First-principles data

crystal; symmetry; system; functional; remark; result; observed
AgNi2Al3; P2/m; -; PET-OMat-S (machine-learned potential); -; mean atomic volume 13.7 Å³/atom; -
NbMo2HfS8; P-6m2; -; LDA; -; DOS near EF (about ±0.4 eV) 0.276 states/eV per atom; -
L10 PtZn; -; -; PW91+SOC; -; DOS near EF (about ±0.2 eV) 0.233 states/eV per atom; -
Au4SnSb; R3; at 4 GPa; GGA-PBE; -; calculated electronic band gap 0.00 eV; -
CrFeHgZn; P4mm; at 2 GPa; GGA-PBEsol; not the ground state; magnetic moment 1.37 μB per atom; -
Cu3Au-type Pt3Cd; -; on the lattice of Pt3Zn; r²SCAN; doubtful; average band velocity magnitude at EF 4.553 10⁵ m/s; -
In4Se; P-421c; -; GGA-PBEsol; -; mean atomic volume 25.5 Å³/atom; -
PbSrSn2O6; Fm-3m; -; MACE-MPA-0 (machine-learned potential); -; mean atomic volume 13.9 Å³/atom; -
olivine FePO4; -; -; GGA-PBEsol; not the ground state; mean atomic volume 11.0 Å³/atom; volume = 11.32 Å³/atom (diffraction)
AlBP2; P-3m1; -; r²SCAN; -; DOS near EF (about ±0.2 eV) 0.285 states/eV per atom; -
pseudobrookite-type MgTi2O5; -; -; CHGNet 0.3.0 (machine-learned potential); -; mean atomic volume 11.7 Å³/atom; volume = 11.37 Å³/atom (diffraction)
CdHg2ZnTe4; Pmm2; +2.4% uniaxial strain along [001]; rev-vdW-DF2; -; mean atomic volume 34.8 Å³/atom; -
SrCaHf2O6; I-42m; -1.2% biaxial strain in the (001) plane; LDA; -; electron band mass 0.94 m0; -
Ti3VC2N2; R-3m; -; PET-OMAD-S (machine-learned potential); -; wavenumber of the lowest-lying optical phonon at the Brillouin zone centre (negative if imaginary) 165.9 cm⁻¹; -
MoPtS4; P-6m2; +1.6% uniaxial strain along [11-20]; GGA-PBEsol; -; DOS near EF (about ±0.2 eV) 0.538 states/eV per atom; -
InAg7O4; P2/m; -; HSEsol; -; calculated electronic band gap 1.13 eV; -